Computed values

Mo3WS8 in Cm | PET-OMat-S+D3(BJ) (machine-learned potential) | incompressibility: 58 GPa
cadmium germanium nitride in R3m | PET-MAD-S 1.6 (machine-learned potential) | incompressibility: 127 GPa
fcc copper | PBE | incompressibility: 134 GPa [experiment: bulk modulus 137.1 GPa (300 K, ultrasonic pulse-echo)]
ScTaC2 in Imma | PET-OMAD-S (machine-learned potential) | incompressibility: 234 GPa
yttrium monotelluride in P6_3/mmc | PET-OMAD-S (machine-learned potential) | incompressibility: 62 GPa [experiment: YTe (phase not stated): bulk modulus 67 GPa]
NbTaN2 in Imm2 | PBEsol | incompressibility: 350 GPa
HfN in P63/mmc | LDA | incompressibility: 298 GPa [experiment: HfN (rock salt, Fm-3m): bulk modulus 306 GPa (from single-crystal elastic constants)]
Zn3CdS3Se in P3m1 | PBEsol | incompressibility: 70 GPa